Computed values

| formula | space group | case | functional | remark | highest zone-center phonon frequency [cm-1] | measured |
|---|---|---|---|---|---|---|
| cubic ordered Mo₃Ga₀.₅Al₀.₅ | Pm3̄, no. 200 | - | MACE-MPA-0 (machine-learned potential) | without LO-TO splitting | 318 | - |
| chalcopyrite AgGaS₂ | - | - | PBE | without LO-TO splitting | 332 | highest zone-centre phonon 368 cm⁻¹ (a transverse E mode) |
| orthorhombic tridymite (O₂Si) | C222₁, no. 20 | - | PBE | without LO-TO splitting | 1220 | O2Si (P42/mnm): highest zone-centre phonon 966.2 cm⁻¹ (Raman) |
| rhombohedral InS | R3m, no. 160 | - | PET-MAD-S 1.6+D3(BJ) (machine-learned potential) | without LO-TO splitting | 304 | InS (Pnnm): highest zone-centre phonon 317.6 cm⁻¹ (single crystal, 300 K, Raman scattering) |
| tetragonal F₂Mg | - | started as rutile | LDA | without LO-TO splitting | 533 | highest zone-centre phonon 511.2 cm⁻¹ (rutile, single crystal, 300 K, Raman spectroscopy) |
| rhombohedral ordered Cd₀.₅Zn₀.₅S₀.₅Se₀.₅ | R3m, no. 160 | - | r²SCAN | without LO-TO splitting | 277 | - |
| hexagonal HfO₄Si | P6̄m2, no. 187 | +1% biaxial strain in the (10-10) plane | r²SCAN | without LO-TO splitting | 1178 | unstrained HfO4Si (I41/amd): highest zone-centre phonon 1022 cm⁻¹ (powder, Raman spectroscopy) |
| orthorhombic AsGaIn₂Sb₂ | Imm2, no. 44 | - | r²SCAN | without LO-TO splitting | 223 | - |
| rock salt PbTe | Fm3̄m, no. 225 | - | revTPSS | without LO-TO splitting | 46 | highest zone-centre phonon 25.81 cm⁻¹ (rocksalt, single crystal, 100 K, inelastic neutron scattering) |
| cubic CaO₃Ti | - | - | MACE-MPA-0 (machine-learned potential) | without LO-TO splitting | 562 | - |
| rock salt BrNa | - | - | PBEsol | without LO-TO splitting | 136 | BrNa (Fm-3m): highest zone-centre phonon 135 cm⁻¹ (film, far-infrared transmission) |
| rhombohedral ordered Cd₀.₅Zn₀.₅Se | R3m, no. 160 | +2% biaxial strain in the (0001) plane | Stillinger-Weber (force field) | without LO-TO splitting | 310 | - |
| cubic perovskite BaO₃Zr | - | - | PBE | without LO-TO splitting | 469 | highest zone-centre phonon 520 cm⁻¹ (cubic perovskite, ceramic, IR spectroscopy) |
| orthorhombic AsGaPTl | Pmm2, no. 25 | +2% uniaxial strain along [001], other dimensions held | LDA | without LO-TO splitting | 320 | - |
| orthorhombic ordered Sc₀.₇₅Al₀.₂₅N | Pmmm, no. 47 | -0.75% biaxial strain in the (100) plane | PBEsol | without LO-TO splitting | 685 | - |
| trigonal CdFMgN | P3m1, no. 156 | -1.5% biaxial strain in the (0001) plane | PBEsol | without LO-TO splitting | 570 | - |